When titanium tin oxide (TiSn2O6) in C2 is calculated with DFT (PBEsol), the mean atomic volume is 12.8 Å3/atom. We ran PET-OMat-S (machine-learned potential) on lead tin ruthenium oxide (Pb3SnRu2O9) in P4/mmm (+3% biaxial strain parallel to (001)) and found that its mean atomic volume is 13.6 Å3/atom. We ran MACE-MPA-0 (machine-learned potential) on Ba2CuTlO5 in P4/mmm (+2% biaxial strain in the (001) plane) and found that its mean atomic volume is 16.5 Å3/atom. In the lab, unstrained Ba2CuTlO5 (P4/mmm) shows a volume of 15.71 Å³/atom (diffraction). When SrCaGaTaO6 in I-4 (+1.2% biaxial strain parallel to (001)) is calculated with MACE-MPA-0 (machine-learned potential), the mean atomic volume is 12.5 Å3/atom. When MgH2 in P42/mnm (at 16 GPa) is calculated with PET-MAD-S 1.6 (machine-learned potential), the mean atomic volume is 8.0 Å3/atom. When lanthanum bismuth aluminum oxide (LaBiAl2O6) in P42/mcm is calculated with DFT (PBEsol), the mean atomic volume is 10.7 Å3/atom. We ran PBE+D3(BJ) on Sb in Cmce (pressure: 2 GPa) and found that its mean atomic volume is 28.0 Å3/atom. In the lab, Sb (R-3m) at ambient pressure shows a volume of 30.20 Å³/atom (diffraction). When the Co-Pt-Ni compound Co5PtNi4 in P3m1 is calculated with PET-OMat-S (machine-learned potential), the mean atomic volume is 11.5 Å3/atom.